First-principles data

At the PBE+U level, Eu4Hf3O12Ti in P4/mmm, tetragonal shows a net spin moment of 1.40 μ_B/atom. At the DFT-PBEsol level, wolframite-type MgO4W ((100) biaxial strain, ε∥ = +1.6%, ε⊥ = 0) shows a lowest optical phonon frequency at Γ (imaginary shown as negative) of 93.39 1/cm, an average ε∞ of 4.399 and a direction-averaged n(0) of 2.098. In the lab, unstrained MgO4W (P2/c) shows a refractive index of 2.2027 (at 633 nm, greatest principal value, prism coupler). According to vdW-DF-C09, PTa in P-6m2, hexagonal has a DOS near EF (about ±0.2 eV) of 0.153 states/eV per atom. According to PBE+D3(BJ), Pt3SSe5 in P3m1, trigonal (ε_[11-20] = -1.5%, uniaxial) has a cell parameter a of 3.740 Å, a c-axis length of 14.45 Å, a ρ_calc of 9.703 g/cc, a mean NN distance of 2.494 Å, a minimum first-shell coordination distance d_min of Se of 2.501 Å and a maximum first-shell bond length around selenium of 2.523 Å.